formula	space group	system	method	remark	result	lab value
AgAlGeS4	C2	-	DFT (r2SCAN)	-	conduction-band effective mass 0.97 mₑ	-
Ni4AuAgIn6	P2/m	-	DFT (r2SCAN)	-	DOS within ~0.4 eV of E_F 0.442 states/eV per atom	-
C3Cl3N3	C2/c	at 8 GPa	HSE06+D3	-	V/N 13 Å^3/atom	C3Cl3N3 (Pmmn) at ambient pressure: volume = 21.63 Å³/atom (diffraction)
lithium rubidium molybdate (RbLiMoO4)	P31c	-	DFT (r2SCAN)	-	V/N 18 Å^3/atom	-
Ca2Ir4ZnGe3	P-4m2	-	TM	-	DOS within ~0.2 eV of E_F 0.350 states/eV per atom	-
LiLaPt2Al2	P-3m1	-	hybrid DFT (HSE06)	-	V/N 19 Å^3/atom	-
Ta5WSi8	Amm2	-	PET-OMAD-S (machine-learned potential)	-	bulk modulus B_0 183 GPa	-
Al8Pb	I4/mmm	-	DFT (r2SCAN)	doubtful: the k-mesh, or the interpolation on it, may be too coarse	lattice constant a 8.948 angstrom; c-axis lattice parameter 4.017 angstrom	-
Ti3HfCN3	P4/mmm	+3% uniaxial strain along [110]	hybrid DFT (HSE06)	-	V/N 10 Å^3/atom	-
Mn2CuSnS4	I-42m	-	DFT (PBEsol)	-	crystallographic density D_x 4.278 g cm⁻³; average distance from each atom to its closest neighbor 2.324 angstrom; lattice constant a 5.429 angstrom; c-axis lattice parameter 11.07 angstrom; mean distance d_avg of the 4 nearest atoms from the Cu site 2.275 angstrom	-
ScInPbCl6	P312	-	DFT (PBEsol)	-	computed band gap 2.8 eV	-
RbLiWO4	P31c	-	RS-DDH	-	computed band gap 8.1 eV	-